DFT results

formula; symmetry; case; functional; remark; result; expt.
Ir4Sb4ScTa2Y; Pm, no. 6; 1 + 1 superlattice; PET-MAD-S 1.6 (machine-learned potential); -; "G_VRH 59.47 GPa; aggregate Young's modulus Y (VRH) 155.2 GPa; max. Γ phonon freq. (computed cell) 236.5 cm-1; Poisson's ratio from the Hill-averaged bulk and shear moduli 0.305; speed of sound (longitudinal, polycrystalline) 4.285 km s⁻¹; polycrystalline transverse sound velocity 2.271 km s⁻¹"; -
SSeZn2; P-4m2, no. 115; 2 + 2 superlattice; DFT (r2SCAN); -; hole effective mass (harmonic mean over directions) 0.363 m_0; -
MnCoFe2Al8; P4/mmm; 1 + 1 superlattice; DFT-PBEsol; -; "polycrystalline transverse sound velocity 4.504 km s⁻¹; ΘD (elastic) 638.3 K"; -
AgBaSb; P63/mmc, no. 194; -; DFT (r2SCAN); -; atomic volume 31.8 Å^3/atom; volume 30.99 Å³/atom (diffraction)
Co2CuMo4Ni; Pmm2, no. 25; 1 + 1 superlattice; hybrid DFT (HSE06); -; calculated energy band gap 0.00 eV; -
B2 AlIr; -; -; DFT-PBEsol; -; atomic volume 13.4 Å^3/atom; -
FeRuTa4V2; P4/mmm, no. 123; 1 + 1 superlattice; WC; -; "density of states within about 0.4 eV of the Fermi energy 0.715 states/eV per atom; DOS spin polarization near EF 5.18 %; maximum atom-resolved spin moment 0.614 μB; MAE per unit volume (positive for easy-axis anisotropy) -0.604 MJ/m³; atomic orbital magnetic moment (most magnetic element) 0.032 μB"; -
Al3CoNi2PtRu; R3m, no. 160; 2 + 2 superlattice; DFT-PBEsol; -; atomic volume 12.5 Å^3/atom; -
alpha-ThSi2-type calcium disilicide; -; -; PET-OMat-S (machine-learned potential); -; "C44 31.74 GPa; Poisson's ratio from the Hill-averaged bulk and shear moduli 0.304; speed of sound (longitudinal, polycrystalline) 6.299 km s⁻¹; polycrystalline transverse sound velocity 3.341 km s⁻¹; ΘD (elastic) 403.1 K"; -
O2PbSn; Pmn21, no. 31; 2 + 2 superlattice; TASK; -; calculated energy band gap 2.56 eV; -
AsLiSSe; Pm, no. 6; -; DFT-PBEsol; -; atomic volume 19.7 Å^3/atom; -
Ca2Ga7Mg; P-4m2, no. 115; -; DFT (r2SCAN); -; "theoretical density 4.874 g/cm^3; mean distance to the closest neighbouring atom 2.682 Å; unit cell dimension a 4.288 Å; c-axis lattice parameter 10.98 Å; average distance d_avg from Ca to the 16 nearest atoms 3.377 Å"; -
Co2FeMn4Pd4Pt; P1, no. 1; 4 + 4 superlattice; DFT-PBEsol; doubtful; formation enthalpy 0.04 eV/atom; -
MgZnSn2Sb4; I-4; 1 + 1 superlattice; DFT (r2SCAN); -; average electron effective mass 0.03 m_0; -
MgYCuAsP; P3m1; 1 + 1 superlattice; PET-OMAD-S (machine-learned potential); -; atomic volume 19.1 Å^3/atom; -
β1-trinickel silicide; -; -; MACE-MPA-0 (machine-learned potential); -; formation enthalpy -0.44 eV/atom; formation enthalpy -149 kJ/mol (298 K)
NiO2 (nickel(IV) oxide); -; two-dimensional structure, two layers, parallel, O over Ni; PBEsol+DMFT; -; "largest long-lived d-shell local moment in the paramagnetic state 0.040 μB; max. instantaneous d moment 1.190 μB"; -
CdMgMo6; P-4m2, no. 115; 2 + 2 superlattice; OFR2; doubtful: it includes the strain energy of another functional's geometry; formation enthalpy 0.30 eV/atom; -
BiLi2SbSr2Te6; Pm, no. 6; 1 + 1 superlattice; PET-OMAD-S (machine-learned potential); -; bulk modulus B0 31 GPa; -
Ag2AlGaS4; P2221, no. 17; 2 + 2 superlattice; DFT-PBEsol; -; formation enthalpy -0.64 eV/atom; -
AsTe; Fm-3m, no. 225; -; DFT-PBEsol; -; "unit cell dimension a 5.851 Å; theoretical density 6.716 g/cm^3; mean distance to the closest neighbouring atom 2.926 Å; average distance d_avg from As to the 6 nearest atoms 2.926 Å"; -
Al3Hf4In3Os2; P-6m2, no. 187; 1 + 1 superlattice; MS0; -; atomic volume 18.1 Å^3/atom; -
CrSCl (chromium thiochloride); -; two-dimensional structure; rVV10; -; calculated energy band gap 1.45 eV; -
As2Ga3In3Sb4; C222, no. 21; 1 + 1 superlattice; DFT (r2SCAN); -; density of states within about 0.4 eV of the Fermi energy 0.373 states/eV per atom; -